First-principles data

RbAuSe2O8 (P-1) | r²SCAN (remark: without LO-TO splitting) | ω_max(Γ) 970 cm⁻¹
In2Al2N3As (Pmm2) | r²SCAN (remark: without LO-TO splitting) | ω_max(Γ) 613 cm⁻¹
Li3Sn (Fm-3m), at 3 GPa | BEEF-vdW (remark: doubtful: the result may have an error that comes from the set-up or the analysis; without LO-TO splitting) | ω_max(Γ) 475 cm⁻¹
ordered In0.2Al0.8Sb (I-4m2), under biaxial strain of -1.6% in the (001) plane | r²SCAN (remark: without LO-TO splitting) | ω_max(Γ) 344 cm⁻¹
Ca2MgSbBi (Cmc21) | r²SCAN (remark: without LO-TO splitting) | ω_max(Γ) 258 cm⁻¹
ordered Cs0.5K0.5RbTe (P-3m1) | r²SCAN (remark: without LO-TO splitting) | ω_max(Γ) 108 cm⁻¹
beta-GaSe, under biaxial strain of -1% in the (10-10) plane | HSE06+D3 (remark: without LO-TO splitting) | ω_max(Γ) 315 cm⁻¹; vs experiment: unstrained GaSe (hexagonal layered (beta), P63/mmc): highest zone-centre phonon 306.4 cm⁻¹ (single crystal, Raman scattering)
L12 NbRh3 | r²SCAN (remark: without LO-TO splitting) | ω_max(Γ) 218 cm⁻¹
TiNbPd2 (P4/mmm) | MACE-MPA-0 (machine-learned potential) (remark: without LO-TO splitting) | ω_max(Γ) 225 cm⁻¹
ordered Ge0.5Si3.5C (R3m), under biaxial strain of -1% in the (0001) plane | PET-MAD-S 1.6 (machine-learned potential) (remark: without LO-TO splitting) | ω_max(Γ) 767 cm⁻¹
InBi (P4/nmm), shear strain of +2.25% between the [100] and [001] directions | PET-OMat-S (machine-learned potential) (remark: without LO-TO splitting) | ω_max(Γ) 128 cm⁻¹
ordered InAs0.8Sb0.2 (I-4m2) | PET-OMAD-S (machine-learned potential) (remark: without LO-TO splitting) | ω_max(Γ) 216 cm⁻¹
Mn4Al3Si (P4/mmm), under biaxial strain of +0.75% in the (001) plane | GGA-PBEsol (remark: without LO-TO splitting) | ω_max(Γ) 362 cm⁻¹
Ag3Al5 (Cmm2) | EAM (force field) (remark: without LO-TO splitting) | ω_max(Γ) 282 cm⁻¹
BaCa2Al (P4/mmm) | GGA-PBEsol (remark: without LO-TO splitting) | ω_max(Γ) 210 cm⁻¹
ordered Zr0.75Ti0.25S2 (R-3m), at 8 GPa | rVV10 (remark: without LO-TO splitting) | ω_max(Γ) 359 cm⁻¹
TiNbO4 (I-4m2), +2% uniaxial strain along [001] | r²SCAN (remark: without LO-TO splitting) | ω_max(Γ) 633 cm⁻¹
Cd2Sb2O7 (C2/m) | r²SCAN (remark: without LO-TO splitting) | ω_max(Γ) 856 cm⁻¹
α-quartz GeO2, shear strain of +6.75% between the [1-100] and [11-20] directions | GGA-PBEsol (remark: without LO-TO splitting) | ω_max(Γ) 904 cm⁻¹; vs experiment: unstrained GeO2 (P3121): highest zone-centre phonon 960 cm⁻¹ (Raman)
Pd4PtAg4 (I4/mmm) | EAM (force field) (remark: without LO-TO splitting) | ω_max(Γ) 178 cm⁻¹
VCoGe (P63/mmc), under biaxial strain of -2.4% in the (0001) plane | r²SCAN (remark: without LO-TO splitting) | ω_max(Γ) 334 cm⁻¹
ordered Mg0.4Zn0.6S0.8Te0.2 (R3m), under biaxial strain of -0.75% in the (0001) plane | SevenNet-0 (machine-learned potential) (remark: without LO-TO splitting) | ω_max(Γ) 375 cm⁻¹
InSbS3 (Cmc21), uniaxial [010] strain of -2.4% | rVV10 (remark: without LO-TO splitting) | ω_max(Γ) 293 cm⁻¹
Ge3S2Se (P4/mmm) | SevenNet-l3i5 (machine-learned potential) (remark: without LO-TO splitting) | ω_max(Γ) 208 cm⁻¹
K2MoBr6 (R-3) | rVV10 (remark: without LO-TO splitting) | ω_max(Γ) 225 cm⁻¹
V5Al (Cmmm), at 20 GPa | PET-OMat-S (machine-learned potential) (remark: without LO-TO splitting) | ω_max(Γ) 454 cm⁻¹
YSc2GaN4 (Pmmm) | GGA-PBEsol (remark: without LO-TO splitting) | ω_max(Γ) 607 cm⁻¹
AlB2 (P6/mmm) | HISS (remark: without LO-TO splitting) | ω_max(Γ) 1007 cm⁻¹; vs experiment: highest zone-centre phonon 980 cm⁻¹ (hexagonal AlB2-type, Raman scattering)
MgHf3N (Pm-3m) | N12 (remark: without LO-TO splitting) | ω_max(Γ) 576 cm⁻¹
Cd2MgSTe2 (I-4m2) | r²SCAN (remark: without LO-TO splitting) | ω_max(Γ) 286 cm⁻¹
perovskite SrFeO3 | HSE (remark: without LO-TO splitting) | ω_max(Γ) 533 cm⁻¹; vs experiment: highest zone-centre phonon 559 cm⁻¹ (cubic perovskite, 300 K, far-infrared ellipsometry)
V2MoO8 (Cmm2), under biaxial strain of +2% in the (001) plane | GGA-PBEsol (remark: without LO-TO splitting) | ω_max(Γ) 936 cm⁻¹